Q: What does PET-OMat-S (machine-learned potential) give for CsRbAg2Br6 [P4/mmm] (P4/mmm order with 67% unlike pairs) (remark: doubtful: the cells may differ in a second way, such as a distortion that only some of them made, so their differences needn't come from the stated change)?
A: The atomic volume is 32.6 A^3/atom.

Task: estimate the PET-OMat-S+D3(BJ) (machine-learned potential) result for monoclinic Hf3PtS2Se6 [P2/m].
Answer: atomic volume 22.8 A^3/atom

Q: What does MACE-MPA-0 (machine-learned potential) give for tetragonal UPd2Pb2 intermetallic [I4/mmm] (remark: doubtful: it relaxed to a cell whose proportions differ from the given one's by over 8%)?
A: The atomic volume is 23.8 A^3/atom.

Task: estimate the DFT (r2SCAN) result for tetragonal sodium scandium tin oxide (NaScSn2O6) [P4/mmm].
Answer: atomic volume 12.6 A^3/atom

Task: estimate the PET-OMAD-S+D3(BJ) (machine-learned potential) result for Ga2STe2 [Imm2] (-0.75% biaxial strain in the (100) plane).
Answer: atomic volume 25.6 A^3/atom

Task: estimate the DFT (r2SCAN) result for triclinic Au4Al5 intermetallic [P-1].
Answer: atomic volume 16.4 A^3/atom

Task: estimate the r2SCAN+SOC result for tetragonal Hf2Ti2IrCu intermetallic [P4/mmm].
Answer: atomic volume 16.9 A^3/atom

Q: What does hybrid DFT (HSE06) give for cubic Cs2AgSbF6 [Fm-3m]?
A: The atomic volume is 20.4 A^3/atom.

Task: estimate the hybrid DFT (HSE06) result for rhombohedral SnGeSeTe [R3m] ((10-10) in-plane biaxial strain of -1%).
Answer: atomic volume 27.3 A^3/atom

Task: estimate the DFT (PBEsol) result for tetragonal Ni3PdPt4Pb4 intermetallic [I4mm] ((100) in-plane biaxial strain of +1.5%).
Answer: atomic volume 17.4 A^3/atom

Q: What does DFT (r2SCAN) give for monoclinic mercury bismuth antimonide (HgBiSb) [C2/m]?
A: The atomic volume is 31.5 A^3/atom.

Task: estimate the DFT (r2SCAN) result for tetragonal BaMg2LaFe intermetallic [P4/mmm] ((001) in-plane biaxial strain of +1%).
Answer: atomic volume 28.9 A^3/atom

Q: What does PET-OMAD-S (machine-learned potential) give for alpha-PbO2 [Pbcn] (+0.8% uniaxial strain along [001])?
A: The atomic volume is 13.8 A^3/atom.
As measured, unstrained PbO2 (Pbcn) has a volume of 13.49 Å³/atom (diffraction).

Task: estimate the PET-OMat-S (machine-learned potential) result for cubic MnCo2Al intermetallic [Fm-3m].
Answer: atomic volume 11.5 A^3/atom

Task: estimate the DFT (PBEsol) result for RhIn3 [P42/mnm] (at 2 GPa).
Answer: atomic volume 21.2 A^3/atom

Task: estimate the DFT (r2SCAN) result for tetragonal Hf4Pd4TlInSb2 [I-4].
Answer: atomic volume 21.1 A^3/atom

Task: estimate the PET-OMAD-S+D3(BJ) (machine-learned potential) result for hexagonal Bi2Ge3O9 [P63/m] ((11-20) in-plane biaxial strain of -3.6%).
Answer: atomic volume 13.7 A^3/atom
Measurements on unstrained Bi2Ge3O9 (P63/m) find a volume of 14.86 Å³/atom (diffraction).

Q: What does DFT (PBEsol) give for cubic lanthanum cadmium oxide (La3CdO) [Pm-3m]?
A: The atomic volume is 25.1 A^3/atom.

Q: What does vdW-DF-cx give for 2H-molybdenum ditelluride [P63/mmc]?
A: The atomic volume is 25.5 A^3/atom.
Experiment gives it a volume of 24.96 Å³/atom (diffraction).

Q: What does DFT (r2SCAN) give for PtCu8 [I4/mmm]?
A: The atomic volume is 12.0 A^3/atom.

Q: What does DFT (r2SCAN) give for rhombohedral BaPbScNbO6 [R3]?
A: The atomic volume is 13.8 A^3/atom.

Task: estimate the TPSS result for tetragonal calcium rhodium nitride (CaRhN) [P42/mmc].
Answer: atomic volume 16.3 A^3/atom

Task: estimate the hybrid DFT (HSE06) result for orthorhombic NaAs3O4I2 [Amm2] (at 2 gigapascals).
Answer: atomic volume 17.0 A^3/atom

Q: What does rVV10 give for orthorhombic Al2B4N3As3 [Amm2]?
A: The atomic volume is 15.3 A^3/atom.

Task: estimate the vdW-DF2 result for tetragonal lithium lanthanum silicide (Li2LaSi2) [P4/mmm].
Answer: atomic volume 22.0 A^3/atom

Task: estimate the PBEsol+D3(BJ) result for gray As [R-3m] (-1.2% biaxial strain in the (0001) plane) (remark: doubtful: it relaxed to a cell whose proportions differ from the given one's by over 8%).
Answer: atomic volume 19.6 A^3/atom
When unstrained As (R-3m) is measured, the volume is 21.52 Å³/atom (299 K, diffraction).

Q: What does DFT (PBEsol) give for SrAgAs [I41md]?
A: The atomic volume is 24.7 A^3/atom.
As measured, SrAgAs (P63/mmc) has a volume of 24.55 Å³/atom (diffraction).

Q: What does optB88-vdW give for δ-tungsten mononitride ([0001] axis strained uniaxially by +3%)?
A: The atomic volume is 10.5 A^3/atom.
Experiment gives unstrained WN (P-6m2) a volume of 10.23 Å³/atom (diffraction).

Task: estimate the PET-OMAD-S (machine-learned potential) result for ScAuGa [C2/m].
Answer: atomic volume 17.9 A^3/atom

Task: estimate the HSE06+D3 result for triclinic C5H6N2O4 [P-1].
Answer: atomic volume 9.5 A^3/atom
In experiments on it, the volume is 9.88 Å³/atom (293 K, diffraction).

Q: What does PET-MAD-S 1.6+D3(BJ) (machine-learned potential) give for orthorhombic GaAl3SbPAs2 [Imm2] (Imm2 atomic arrangement with 50% mixed pairs)?
A: The atomic volume is 23.5 A^3/atom.

Q: What does hybrid DFT (HSE06) give for Al3B3Sb4As2 [P3m1]?
A: The atomic volume is 21.6 A^3/atom.